Within DFT (r2SCAN), Ta2Se3 [P21/m] (-1.5% biaxial strain parallel to (001)) is found to have a unit-cell parameter a of 6.512 Å, a lattice constant b of 3.374 Å, a cell length c of 9.341 Å, a ρ of 9.976 g cm⁻³, an average distance from each atom to its closest neighbor of 2.570 Å and a distance from selenium to the closest atom in its first coordination shell of 2.508 Å. When Ta2Se3 (P21/m) is measured, a = 6.495, b = 3.408, c = 9.206 Å (cell quoted from ICSD 42982, on the paper's own axes). When unstrained Ta2Se3 (Mo2S3 type, P21/m) is measured, the density is 10.04 g/cm³ (X-ray density, X-ray diffraction).